DFT results

We ran HSE06 on Na2Mg(CO3)2 (R-3, no. 148) and found that its ΔH_f is -1.95 eV per atom.
When SrVO3 (R-3m) is calculated with r²SCAN, the volume per atom is 11.7 Å³/atom. In experiments on SrVO3 (Pm-3m), the volume is 11.33 Å³/atom (diffraction).
When AgInI4 (I-4, no. 82) is calculated with r²SCAN, the theoretical band-gap energy is 2.40 eV.
We ran r²SCAN on NbMnGe (P-62m, no. 189) and found that its largest atomic magnetic moment is 3.28 Bohr magnetons, its spontaneous magnetization is 0.00 T, its absolute DOS spin polarization at E_F is 0.00 % and its energy of the lowest non-ferromagnetic order relative to the ferromagnetic state is -38 meV per magnetic atom.
When Sr3SnOSe4 (Pnma, no. 62) is calculated with r²SCAN, the theoretical band-gap energy is 1.73 eV.
When Ba4TiTa3O12 (P4/mmm, no. 123) is calculated with PBEsol, the bulk elastic modulus is 188 GPa.
We ran r²SCAN+rVV10 on Ir2VO7 (P2/c, no. 13) and found that its largest atomic magnetic moment is 0.25 Bohr magnetons, its spontaneous magnetization is 0.00 T, its absolute DOS spin polarization at E_F is 0.00 % and its energy of the lowest non-ferromagnetic order relative to the ferromagnetic state is -8 meV per magnetic atom.
When Cu2RuO5 (P2_1/c, no. 14) is calculated with r²SCAN (remark: the magnetic order is undecided), the largest atomic magnetic moment is 0.76 Bohr magnetons, the spontaneous magnetization is 0.00 T and the absolute DOS spin polarization at E_F is 0.00 %.
When NaAl(CO3)2 (10-17) (R-3, no. 148) is calculated with r²SCAN, the specific surface energy is 0.56 J m⁻².
When BiGaO3 (Pnma, no. 62) is calculated with HSE06, the theoretical band-gap energy is 4.00 eV.
We ran HSE06 on Fe4GeO8 (R3m, no. 160) and found that its theoretical band-gap energy is 2.10 eV.
When BaNi2O2 (I4_1/amd, no. 141) is calculated with r²SCAN, the largest atomic magnetic moment is 0.88 Bohr magnetons, the spontaneous magnetization is 0.29 T and the energy of the lowest non-ferromagnetic order relative to the ferromagnetic state is 28 meV per magnetic atom.
We ran r²SCAN on Ba3ScRhBi4 (Cm, no. 8) (remark: the magnetic order is undecided) and found that its net spin moment is 0.03 μB per atom.
When Zr2Nb5WFe11 (10-11) (P-6m2, no. 187) is calculated with r²SCAN, the specific surface energy is 2.57 J m⁻².
When CaMn2As2 (P-3m1, no. 164) is calculated with r²SCAN, the largest atomic magnetic moment is 4.05 Bohr magnetons, the spontaneous magnetization is 0.00 T and the energy of the lowest non-ferromagnetic order relative to the ferromagnetic state is -329 meV per magnetic atom.
We ran r²SCAN on nickel orthogermanate (Fd-3m, no. 227) and found that its largest atomic magnetic moment is 1.65 Bohr magnetons, its spontaneous magnetization is 0.00 T and its energy of the lowest non-ferromagnetic order relative to the ferromagnetic state is -5 meV per magnetic atom. Experiment gives it an ordered moment of 2.2 μB (cubic, for Ni, 4.2 K).
We ran HSE06 on ScBrCl (P6_3mc, no. 186) and found that its theoretical band-gap energy is 0.82 eV.
When cobalt dibromide (1 2 1) (Pnnm, no. 58) is calculated with r²SCAN+rVV10, the specific surface energy is 0.30 J m⁻².
We ran HSE06 on Bi2Fe4O9 (Pbam) and found that its theoretical E_g^dir is 3.60 eV. Experimentally, Bi2Fe4O9 (Pbam) has a smallest direct gap of 2.8 eV (film, optical).
When Mn3CoIr24 (R-3m, no. 166) is calculated with r²SCAN, the volumetric mass density is 20.46 g/cm³, the energy relative to competing phases is 54 meV atom⁻¹, the cohesion energy is 6.69 eV per atom and the total density of states (TDOS) at E_F is 0.82 per eV per atom.
We ran r²SCAN on SrCuSb2O5 (P1, no. 1) and found that its volumetric mass density is 5.34 g/cm³, its energy relative to competing phases is 200 meV atom⁻¹ and its cohesion energy is 4.40 eV per atom.
When Ca3MnAsF5 (P6_3mc, no. 186) is calculated with r²SCAN+U, the spin-spiral energy gain over the lowest collinear state is 12.2 meV per magnetic atom, the spin-spiral rotation angle per unit length is 598 ° per nm, the modulation period of the spiral spin structure is 6 Å and the angular deviation δθ from collinearity for the nearest twisted spin pair in the magnetic spiral is 60 deg.
When Fe5ZnAl9 (I4, no. 79) (double counting: fixed, bands: r2scan, kelvin: 600) is calculated with r²SCAN+DMFT at 600 K with a fixed double counting, the magnetic-ion PDOS normalized to the total DOS at the poorer DMFT gap edge (0 when the gap is absent or determined by a wide band) is 0.00 %.
We ran r²SCAN+DMFT at 600 K with a fixed double counting on TiPdAuIn (F-43m, no. 216) (double counting: fixed, bands: r2scan, kelvin: 600) and found that its magnetic-ion PDOS normalized to the total DOS at the poorer DMFT gap edge (0 when the gap is absent or determined by a wide band) is 0.00 %.
When CuSc2O4 (P2_1/c, no. 14) is calculated with r²SCAN+rVV10 (remark: the magnetic order is undecided), the net spin moment is 0.14 μB per atom.
When CaNiMoO6 (P312, no. 149) is calculated with r²SCAN+U, the ΔH_f is -1.88 eV per atom.
When NaTaWN4 (P2_1, no. 4) is calculated with r²SCAN, the net spin moment is 0.00 μB per atom.
We ran r²SCAN+rVV10 on CaLa2ZrSe6 (C2/c, no. 15) and found that its volume per atom is 27.9 Å³/atom.
When caesium hexafluorophosphate (F-43m, no. 216) is calculated with a learned potential, harmonic, on a structure that the potential relaxed and DFT didn't, the frequency of the softest zone-centre optic mode with a machine-learning interatomic potential (negative when imaginary) is 63 1/cm, the highest zone-centre mode wavenumber from an ML force field neglecting LO/TO splitting is 859 1/cm, the MLIP-predicted frequency of the softest cell-doubling mode (negative for an unstable mode) is 14 1/cm, the imaginary soft-mode frequency from an ML potential (most negative value, 0 if none) is 0 1/cm, the highest phonon wavenumber calculated with a machine-learning force field is 914 1/cm and the average phonon frequency from a machine-learning interatomic potential is 381 1/cm.
We ran r²SCAN on CaC2As2 (P-1, no. 2) (treated as non-magnetic) and found that its theoretical band-gap energy is 0.00 eV.
We ran r²SCAN on CaTiRhAgBi3 (Pmm2, no. 25) and found that its net spin moment is 0.00 μB per atom.
When MoMn5C3 (1 3 1) (Cm, no. 8) is calculated with r²SCAN, the specific surface energy is 1.99 J m⁻².